| Crystal | Space group | Case | Theory | Remark | Result | expt. |
|---|---|---|---|---|---|---|
| ordered Ta0.25Nb0.75P | Pmm2, No. 25 | under biaxial strain of +1.2% in the (010) plane | DFT-r2SCAN | - | cell parameter a 3.371 Å; cell parameter along the b axis 3.306 Å; c-axis length 11.56 Å; crystallographic density D_x 7.519 g/cc; ⟨d_NN⟩ 2.546 Å; minimum distance from Ta to its nearest neighbors 2.536 Å | - |
| manganese selenide | P6_3/mmc, No. 194 | pressurized to 4 GPa | DFT-PBEsol | not the ground state | cell parameter a 3.669 Å; crystallographic density D_x 6.901 g/cc; ⟨d_NN⟩ 2.529 Å; minimum distance from Se to its nearest neighbors 2.529 Å; longest Se–neighbour distance in the first coordination sphere 2.529 Å; relative volume variation -8.225 % | MnSe (NiAs type, P63/mmc) at ambient pressure: a = 3.87, c = 6.3 Å (powder, 4.2 K, neutron diffraction); MnSe (cubic, Fm-3m) at ambient pressure: density = 5.45 g/cm³ (298 K) |
| lanthanum gallium antimonide LaGaSb2 | C222_1, No. 20 | - | DFT-PBEsol | - | cell parameter a 4.329 Å; cell parameter along the b axis 22.70 Å; c-axis length 4.364 Å; crystallographic density D_x 7.001 g/cc; ⟨d_NN⟩ 2.909 Å | - |
| rubidium scandium vanadium oxide Rb3ScV2O8 | P-3m1, No. 164 | - | PBE+U | - | cell parameter a 5.927 Å; c-axis length 7.950 Å | - |
| Ge2Te5Y2 | P-3m1, No. 164 | under biaxial strain of +1.5% in the (0001) plane | rVV10 | - | cell parameter a 4.430 Å; c-axis length 17.36 Å; crystallographic density D_x 5.409 g/cc; ⟨d_NN⟩ 3.047 Å; minimum distance from Y to its nearest neighbors 3.005 Å; longest Y–neighbour distance in the first coordination sphere 3.265 Å | - |
| CaMg2Sb2 | P-3m1 | -0.75% biaxial strain in the (0001) plane | DFT-PBEsol | - | cell parameter a 4.608 Å; c-axis length 7.501 Å; crystallographic density D_x 4.000 g/cc; ⟨d_NN⟩ 2.906 Å; minimum distance from Mg to its nearest neighbors 2.828 Å; longest Mg–neighbour distance in the first coordination sphere 2.916 Å | unstrained CaMg2Sb2 (Al2CaSi2 type, P-3m1): a = 4.66, c = 7.58 Å (X-ray diffraction), density = 3.95 g/cm³ (direct density measurement) |
| CuSSeV | Pmm2, No. 25 | - | DFT-PBEsol | - | cell parameter a 3.848 Å; cell parameter along the b axis 3.857 Å; c-axis length 5.240 Å; crystallographic density D_x 4.816 g/cc; ⟨d_NN⟩ 2.287 Å | - |
| As2Ga5P2Sb | I-4m2, No. 119 | under biaxial strain of +2.4% in the (001) plane | DFT-PBEsol | - | cell parameter a 4.104 Å; c-axis length 27.60 Å; crystallographic density D_x 4.873 g/cc; ⟨d_NN⟩ 2.457 Å; minimum distance from As to its nearest neighbors 2.473 Å; longest As–neighbour distance in the first coordination sphere 2.473 Å | - |
| Ni-Cu-Al compound NiCuAl | Cm, No. 8 | +2.4% strain applied along the [001] axis | DFT-PBE | - | cell parameter a 10.38 Å; cell parameter along the b axis 2.775 Å; c-axis length 5.327 Å; crystallographic density D_x 6.656 g/cc; ⟨d_NN⟩ 2.474 Å; minimum distance from Ni to its nearest neighbors 2.434 Å | - |
| Pt-Cu-Al compound PtCuAl4 | Cmmm, No. 65 | pressurized to 9 GPa | DFT-r2SCAN | - | cell parameter a 5.628 Å; cell parameter along the b axis 8.179 Å; c-axis length 4.083 Å; crystallographic density D_x 6.477 g/cc; ⟨d_NN⟩ 2.466 Å; minimum distance from Pt to its nearest neighbors 2.482 Å | - |
| ZrSnSe4 | Cmmm | at 1.5 GPa | DFT-r2SCAN | - | cell parameter a 8.936 Å; cell parameter along the b axis 9.066 Å; c-axis length 3.922 Å; crystallographic density D_x 5.497 g/cc; ⟨d_NN⟩ 2.641 Å; minimum distance from Se to its nearest neighbors 2.640 Å | - |
| Na4Ag4Se2TeS | I4mm | - | DFT (LDA) | - | cell parameter a 5.898 Å; c-axis length 14.19 Å; crystallographic density D_x 5.660 g/cc; ⟨d_NN⟩ 2.768 Å; minimum distance from Ag to its nearest neighbors 2.648 Å; longest Ag–neighbour distance in the first coordination sphere 3.272 Å | - |
| Mn-Fe-Pd-Ni compound MnFe2Pd3Ni6 | Pm, No. 6 | -0.75% strain applied along the [001] axis | DFT-PBEsol | - | cell parameter a 5.134 Å; cell parameter along the b axis 3.633 Å; c-axis length 8.035 Å; crystallographic density D_x 9.770 g/cc; ⟨d_NN⟩ 2.481 Å; minimum distance from Pd to its nearest neighbors 2.500 Å | - |
| Br3Cl3Cu2Rb2 | Cm, No. 8 | -1% strain applied along the [100] axis | DFT-PBEsol | - | cell parameter a 12.02 Å; cell parameter along the b axis 6.909 Å; c-axis length 6.157 Å; crystallographic density D_x 4.182 g/cc; ⟨d_NN⟩ 2.567 Å; minimum distance from Cl to its nearest neighbors 2.297 Å | - |
| CoGe2PdPt2Si2 | I4mm, No. 107 | - | DFT-PBEsol | - | cell parameter a 4.776 Å; c-axis length 9.911 Å; crystallographic density D_x 11.12 g/cc; ⟨d_NN⟩ 2.415 Å; minimum distance from Co to its nearest neighbors 2.283 Å; longest Co–neighbour distance in the first coordination sphere 2.507 Å | - |
| titanium iron tin carbide Ti2Fe4SnC | P4/mmm, No. 123 | pressurized to 12 GPa | DFT-PBEsol | - | cell parameter a 3.915 Å; c-axis length 5.697 Å; crystallographic density D_x 8.553 g/cc; ⟨d_NN⟩ 2.381 Å; minimum distance from Sn to its nearest neighbors 2.509 Å; longest Sn–neighbour distance in the first coordination sphere 2.849 Å | - |
| Hf2S5SeTa | Cm, No. 8 | under biaxial strain of +1.5% in the (001) plane | PBE+D3(BJ) | - | cell parameter a 13.41 Å; cell parameter along the b axis 3.562 Å; c-axis length 8.387 Å; crystallographic density D_x 6.715 g/cc; ⟨d_NN⟩ 2.509 Å; minimum distance from Ta to its nearest neighbors 2.460 Å | - |
| lanthanum yttrium tantalum oxide LaYTa2O8 | P2, No. 3 | - | DFT (LDA) | - | cell parameter a 5.167 Å; cell parameter along the b axis 5.487 Å; c-axis length 5.344 Å; crystallographic density D_x 7.924 g/cc; ⟨d_NN⟩ 1.983 Å; β (conventional cell) 96.92 ° | - |
| CdF3HMg | Cmcm, No. 63 | pressurized to 6 GPa | DFT-PBEsol | - | cell parameter a 6.813 Å; cell parameter along the b axis 6.283 Å; c-axis length 6.519 Å; crystallographic density D_x 4.635 g/cc; ⟨d_NN⟩ 1.864 Å; minimum distance from H to its nearest neighbors 1.740 Å | - |
| ordered W0.5Mo0.5Si2 | C2/m, No. 12 | - | DFT-PBEsol | - | cell parameter a 8.458 Å; cell parameter along the b axis 3.200 Å; c-axis length 6.400 Å; crystallographic density D_x 8.121 g/cc; ⟨d_NN⟩ 2.595 Å; β (conventional cell) 112.2 ° | - |
| ordered Hf0.4Ti0.6N | R-3m, No. 166 | under biaxial strain of +1% in the (0001) plane | DFT-PBE | - | cell parameter a 3.129 Å; c-axis length 37.47 Å; crystallographic density D_x 8.945 g/cc; ⟨d_NN⟩ 2.187 Å; minimum distance from Ti to its nearest neighbors 2.160 Å; longest Ti–neighbour distance in the first coordination sphere 2.185 Å | - |
| SrCu2O2 | I41/amd | +1.6% biaxial strain in the (001) plane | DFT-PBE | - | cell parameter a 5.640 Å; c-axis length 9.751 Å; crystallographic density D_x 5.282 g/cc; ⟨d_NN⟩ 1.975 Å; minimum distance from Cu to its nearest neighbors 1.856 Å; longest Cu–neighbour distance in the first coordination sphere 1.856 Å | unstrained SrCu2O2 (I41/amd): a = 5.469, c = 9.826 Å (powder), density = 5.51 g/cm³ (single crystal, direct density measurement) |
| Mn-Fe-Co-Ni compound MnFeCoNi5 | Pmm2, No. 25 | - | DFT-PBEsol | - | cell parameter a 3.478 Å; cell parameter along the b axis 3.525 Å; c-axis length 6.979 Å; crystallographic density D_x 8.987 g/cc; ⟨d_NN⟩ 2.451 Å | - |
| hafnium zirconium vanadium oxide HfZrVO6 | P3m1, No. 156 | - | DFT-PBEsol | - | cell parameter a 3.507 Å; c-axis length 8.468 Å; crystallographic density D_x 7.671 g/cc; ⟨d_NN⟩ 2.091 Å | - |
| tungsten ditelluride | - | two-dimensional crystal | DFT-PBEsol | - | cell parameter a 3.488 Å; ⟨d_NN⟩ 2.708 Å; out-of-plane distance between the outermost atoms 3.622 Å | - |
| B20 iron monosilicide | - | - | DFT-r2SCAN | - | cell parameter a 4.405 Å; crystallographic density D_x 6.524 g/cc; ⟨d_NN⟩ 2.257 Å; minimum distance from Si to its nearest neighbors 2.257 Å; longest Si–neighbour distance in the first coordination sphere 2.730 Å | a = 4.489 Å (cubic), density = 6.1 g/cm³ |
| HfMnGe | P-62m | +0.75% uniaxial strain along [0001] | DFT-PBEsol | - | cell parameter a 6.516 Å; c-axis length 3.795 Å; crystallographic density D_x 10.93 g/cc; ⟨d_NN⟩ 2.560 Å; minimum distance from Mn to its nearest neighbors 2.453 Å; longest Mn–neighbour distance in the first coordination sphere 3.029 Å | unstrained HfMnGe (P-62m): a = 6.699, c = 3.803 Å |
| Cr4S3Se3 | R3 | - | DFT-r2SCAN | - | cell parameter a 6.112 Å; c-axis length 17.23 Å; crystallographic density D_x 4.835 g/cc; ⟨d_NN⟩ 2.437 Å; minimum distance from Se to its nearest neighbors 2.492 Å; longest Se–neighbour distance in the first coordination sphere 2.540 Å | - |
| Cd3HgS4 | P3m1 | +1% uniaxial strain along [11-20] | DFT-r2SCAN | - | cell parameter a 4.172 Å; c-axis length 13.55 Å; crystallographic density D_x 5.377 g/cc; ⟨d_NN⟩ 2.552 Å; minimum distance from Hg to its nearest neighbors 2.566 Å; longest Hg–neighbour distance in the first coordination sphere 2.575 Å | - |
| pyrophanite (manganese titanate) | R-3, No. 148 | - | DFT-PBE | - | cell parameter a 5.142 Å; c-axis length 14.33 Å; crystallographic density D_x 4.579 g/cc; ⟨d_NN⟩ 1.934 Å | a = 5.155, c = 14.18 Å (pyrophanite, ilmenite type, 298 K, X-ray diffraction), density = 4.54 g/cm³ (pyrophanite, specific gravity of mineral) |
| Ga2NP | P3m1, No. 156 | under biaxial strain of -3% in the (0001) plane | DFT-PBEsol | - | cell parameter a 3.408 Å; c-axis length 17.62 Å; crystallographic density D_x 5.182 g/cc; ⟨d_NN⟩ 2.073 Å; minimum distance from P to its nearest neighbors 2.224 Å; longest P–neighbour distance in the first coordination sphere 2.360 Å | - |
| β-GaS | P63/mmc | +3% biaxial strain in the (0001) plane | PBE+D3(BJ) | - | cell parameter a 3.698 Å; c-axis length 15.20 Å; crystallographic density D_x 3.755 g/cc; ⟨d_NN⟩ 2.373 Å; minimum distance from S to its nearest neighbors 2.373 Å; longest S–neighbour distance in the first coordination sphere 2.373 Å | unstrained GaS (P63/mmc): density = 3.86 g/cm³ (298 K); unstrained GaS (hexagonal, layered, P63/mmc): a = 3.59, c = 15.49 Å |